First-principles data

Compound, Space group, System, measured, Theory, Remark, Result
LiBa4Ta3O12, P63mc, -, volume = 13.91 Å³/atom (diffraction), HSEsol, -, mean atomic volume 14 Å³ per atom
ErSi2, P6/mmm, -, -, revPBE, -, heat of formation -0.5 eV/atom
CaSiN2, Pbca, -, -, PBE, -, heat of formation -1.2 eV/atom
Ba2B10O17, "P-1, no. 2", structure relaxed at the r²SCAN level, -, DD-RSH-CAM with spin-orbit coupling, -, calculated minimum direct band gap 10.23 eV
TiNiSb, F-43m, -, -, optB86b-vdW, -, heat of formation -0.5 eV/atom
BaMnF4, Cmc21, -, -, revPBE+D3, -, heat of formation -3.1 eV/atom
MoBr3, "Pmmn, no. 59", -, -, PBE+D3, in its own antiferromagnetic order, magnetization M 0.0 μB per atom
Ruddlesden-Popper Ba2ZrS4, -, -, -, B3LYP, -, calculated minimum direct band gap 2.09 eV
UAs2, P4/nmm, -, formation enthalpy = -251 kJ/mol (298 K), MS2, -, heat of formation -0.6 eV/atom
CuP2, "P21/c, no. 14", structure relaxed at the r²SCAN level, -, CAM-B3LYP, -, calculated minimum direct band gap 4.32 eV
calcite-type FeBO3, R-3c, -, -, "PET-OMat, harmonic, on a structure that the potential relaxed and DFT didn't", without LO-TO splitting, highest-frequency Γ mode without LO–TO splitting 1186 1/cm
MgTa2O6, "P42/mnm, no. 136", -, -, r²SCANh, -, high-frequency dielectric constant 4.45
La2Zr2O7, Fd-3m, -, "bulk modulus = 171 GPa (pyrochlore, 298 K, value for fully dense material, ultrasonic pulse-echo)", HSE06+D3, -, bulk modulus K 180 GPa
CeRh3, Pm-3m, -, volume = 16.28 Å³/atom (diffraction), rVV10, -, mean atomic volume 17 Å³ per atom
CsSnI3, "Pnma, no. 62", -, "a = 10.35, b = 4.763, c = 17.684 Å (300 K, X-ray diffraction, on the paper's own axes)", vdW-DF-cx, it relaxed far from the starting structure, unit-cell parameter a 8.818 Å; b 12.314 Å; length of lattice vector c 8.328 Å
AlAs, -, -, formation enthalpy = -120 kJ/mol, "BEEF-vdW, with its ensemble's spread", -, heat of formation -0.5 eV/atom